Computed values

Li3Ga3SSe5 (Cm) | BEEF-vdW (remark: doubtful: it includes the strain energy of another functional's geometry) | ΔE_f: -0.68 eV/atom
rock-salt ZrN (Fm-3m), -1.5% biaxial strain in the (111) plane | PBEsol | average volume per atom: 11.6 Å^3/atom; vs measured: unstrained ZrN (Fm-3m): volume = 11.99 Å³/atom (diffraction)
CsBeP (P4/nmm) | PET-OMat-S+D3(BJ) (machine-learned potential) | Hill-averaged shear modulus G_H: 19.92 GPa | modulus of elasticity (Hill average): 46.98 GPa | stiffness matrix element C11: 84.42 GPa | stiffness matrix element C12: 11.78 GPa | stiffness matrix element C13: 15.12 GPa | stiffness matrix element C33: 19.03 GPa
ordered In0.5Al0.25Ga0.25Te (P1) | r2SCAN | average electron effective mass: 0.26 m₀
cubic perovskite BaZrO3, -1% strain applied along the [001] axis | optB88-vdW | computed E_g: 3.20 eV; vs measured: unstrained BaZrO3 (cubic perovskite, Pm-3m): band gap = 5.3 eV
CaZn7S5Se3 (P3m1) | HSE06 | computed E_g: 2.41 eV
ordered Ge0.625Si0.375 (Amm2) | CAM-B3LYP | computed lowest direct bandgap: 3.472 eV
CuSc2CrO6 (C2/m) | r2SCAN | density ρ: 4.624 g cm⁻³ | mean nearest-neighbour distance: 1.914 Å | length of lattice vector a: 9.758 Å | cell length b: 5.224 Å | mean Sc–neighbor distance (5 nearest neighbors): 2.085 Å
ZrPt2Ni (P4/mmm) | r2SCAN | length of lattice vector a: 3.952 Å | lattice constant c: 3.899 Å | density ρ: 14.72 g cm⁻³ | mean nearest-neighbour distance: 2.776 Å | mean Zr–neighbor distance (12 nearest neighbors): 2.782 Å
ordered CdS0.5Se0.25Te0.25 (R3m), +1.5% strain applied along the [1-100] axis | Stillinger-Weber (force field) (remark: without LO-TO splitting) | highest-frequency Γ mode without LO–TO splitting: 360 1/cm
YSc3Pd4 (P4/mmm) | r2SCAN | ΔE_f: -0.91 eV/atom
Al3As2Bi (Imm2) | r2SCAN (remark: doubtful) | average electron effective mass: 0.32 m₀
ordered Sr0.5Ca0.5CuSi (P4mm) | PET-OMat-S (machine-learned potential) | stiffness matrix element C44: 35.25 GPa | polycrystalline Poisson's ratio ν (Hill average): 0.229 | longitudinal sound velocity v_l (polycrystalline): 4.772 km s⁻¹ | transverse sound velocity v_t of the polycrystalline aggregate: 2.829 km s⁻¹ | Debye temperature derived from elastic moduli: 339.8 K
Zr2Sb2S (I4/mmm) | mTASK | electronic density of states near the Fermi level (within about 0.2 eV): 0.174 states/eV per atom
Ru2PtCuAl4 (C222) | r2SCAN | electron-phonon interaction constant lambda: 0.330 | average distance an electron travels between collisions at room temperature: 5.162 nm
tetragonal KN3, -2% strain applied along the [100] axis | r2SCAN | average volume per atom: 16.2 Å^3/atom; vs measured: unstrained KN3 (I4/mcm): volume = 16.62 Å³/atom (diffraction)
K2NaH2F (Cm), (001) plane strained biaxially by -1.2% | r2SCAN (remark: without LO-TO splitting) | highest-frequency Γ mode without LO–TO splitting: 919 1/cm
CaLaAgSeTe2 (Cmcm) | HSE06 | density ρ: 5.824 g cm⁻³ | mean nearest-neighbour distance: 2.857 Å | length of lattice vector a: 4.401 Å | cell length b: 14.35 Å | lattice constant c: 11.21 Å | average of the 9 shortest interatomic distances from the Ca site: 3.430 Å
Ir3In2Al (P4/mmm) | PBEsol | average volume per atom: 15.5 Å^3/atom
ordered Cs0.5Rb0.5AuTeSe2 (C2) | r2SCAN | length of lattice vector a: 6.907 Å | cell length b: 12.91 Å | lattice constant c: 7.898 Å | density ρ: 5.736 g cm⁻³ | mean nearest-neighbour distance: 2.682 Å | β (conventional cell): 103.4 deg
TiMo3Ru4 (P-6m2) | HSE06 | average volume per atom: 14.3 Å^3/atom
Ag6InSn (Fm-3m) | PBEsol | bulk modulus B_0: 102 GPa
Cs2RbMg3H9 (R-3m) | PET-OMAD-S+D3(BJ) (machine-learned potential) | bulk modulus B_0: 28 GPa
In4N2PSb (P3m1), -1% biaxial strain in the (0001) plane | r2SCAN | average volume per atom: 21.8 Å^3/atom
ZrSnS2Te2 (P3m1), +0.75% uniaxial strain along [11-20] | LDA | electronic density of states near the Fermi level (within about 0.2 eV): 0.234 states/eV per atom | E_strain: 0.356 meV atom⁻¹ | uniaxial stress σ (positive in tension): 0.492 GPa
La2TiO5 (Cmcm) | r2SCAN | density ρ: 5.109 g cm⁻³ | mean nearest-neighbour distance: 2.065 Å | length of lattice vector a: 4.140 Å | cell length b: 11.86 Å | lattice constant c: 10.74 Å | average of the 6 shortest interatomic distances from the La site: 2.410 Å; vs measured: La2TiO5 (Pnma): density = 5500 kg/m³, or 5.5 g/cm³
BaNb2O6 (C2/m) | SevenNet-l3i5 (machine-learned potential) (remark: without LO-TO splitting) | highest-frequency Γ mode without LO–TO splitting: 820 1/cm
Pt4Zn3Al (I4/mmm) | PBEsol | average volume per atom: 14.0 Å^3/atom
C54 TiGe2 (Fddd) | PET-OMat-S (machine-learned potential) | ΔE_f: -0.43 eV/atom
CdSnF6 (P312) | r2SCAN | min. optical phonon freq. at Γ (imag. as negative): 80.64 1/cm | average high-frequency dielectric constant: 2.241 | polarization-averaged long-wavelength refractive index: 1.497 | birefringence Δn (n_e − n_o): 0.025
CaLa2Zn (P4/mmm), -1.6% biaxial strain in the (100) plane | PET-OMat-S (machine-learned potential) | E_strain: 2.249 meV atom⁻¹ | average in-plane stress (tensile positive): -0.666 GPa
MoIr (P4/mmm) | PET-OMAD-S (machine-learned potential) | average volume per atom: 14.5 Å^3/atom; vs measured: MoIr (Pmma): volume = 14.64 Å³/atom (diffraction)